DFT results

Formula; Symmetry; Case; Functional; Remark; Average volume per atom [Å³ per atom]; experimental value
C18H16O4S2; P21/c; at 4 GPa; rVV10; doubtful: the cell isn't fully relaxed; 8.4; C18H16O4S2 (P21/c) at ambient pressure: volume = 10.39 Å³/atom (293 K, diffraction)
TiMoCo3Al3; P-4m2; -; GGA-PBEsol; -; 12.7; -
CoSn4; Ccce; -; SevenNet-l3i5 (machine-learned potential); -; 22.7; -
TaMoMn; Imma; -; SevenNet-l3i5 (machine-learned potential); -; 15.3; -
Sr2Au10AlGa; P-4m2; -2% uniaxial strain along [001]; PET-OMat-S (machine-learned potential); -; 20.2; -
Zr2IrPd3Si4; P-4m2; -; GGA-PBEsol; -; 15.6; -
2H delafossite CuCrO2; -; -; rigid-ion Morse (force field); -; 11.2; volume = 10.92 Å³/atom (diffraction)
Sc2SbTe; Pmmn; -; r2SCAN meta-GGA; -; 26.0; -
Cu2CdSnSe3Te; Aem2; -; GGA-PBEsol; -; 25.3; -
SrLaRu2Ge2; P4mm; -; r²SCAN+SOC; -; 22.7; -
Bi3InS6; R3m; at 1.5 GPa; DFT-LDA; -; 23.1; -
Hf2Mn2Zn; Immm; -; vdW-DF-cx; -; 15.6; -
V5CuC2; Immm; -; GGA-PBEsol; -; 10.9; -
Na2TlPO4; I-42m; -; optPBE-vdW; -; 15.0; -
ordered W0.25Mo0.75; Fm-3m; at 5 GPa; SevenNet-0 (machine-learned potential); -; 15.7; -
Hf3Ge2; P4/mbm; -2.4% biaxial strain in the (001) plane; PET-OMAD-S (machine-learned potential); -; 17.9; -
Ti2Co3Al2; R3m; -; SevenNet-l3i5 (machine-learned potential); -; 13.3; -
Gd2Sn2O7; C2/m; -; GGA-PBEsol; -; 16.4; -
NbAu2Co; P4/mmm; -; HSE06 hybrid DFT; doubtful: the cell isn't fully relaxed; 16.7; -
Mg2SiO4; P-3m1; -; GGA-PBEsol; -; 10.5; Mg2SiO4 (Pnma): volume = 10.37 Å³/atom (295 K, diffraction)
SrIrAlO6; P-31c; -; SevenNet-0 (machine-learned potential); -; 13.5; -
Pt3AuSb8; R-3; -; r2SCAN meta-GGA; -; 23.5; -
Ta2GaSi; P63/mmc; -; PET-OMAD-S (machine-learned potential); -; 17.1; -
V2PdAuS4; P312; +0.5% uniaxial strain along [0001]; CHGNet 0.3.0 (machine-learned potential); -; 16.5; -
Ti2SiBiTe2; P-4m2; -; rVV10; -; 22.4; -
Co3PdNi4; C2/m; -; PET-OMat-S (machine-learned potential); -; 11.4; -
metacinnabar (HgS); -; -3.6% uniaxial strain along [111]; PET-OMat-S+D3(BJ) (machine-learned potential); -; 25.6; unstrained HgS (F-43m): volume = 25.05 Å³/atom (diffraction)
Nb2Ti3V4; P-3m1; +2% biaxial strain in the (0001) plane; PET-OMat-S (machine-learned potential); -; 16.1; -
Cr3W6Ta2; C2/m; -; r2SCAN meta-GGA; -; 15.2; -
BaAl2SnO6; P4/mmm; at 8 GPa; GGA-PBEsol; -; 10.2; -
Ga2B2N3Sb; P3m1; -; rev-vdW-DF2; -; 13.6; -
RbBaHgBi; F-43m; -; PET-MAD-S 1.6 (machine-learned potential); -; 39.5; -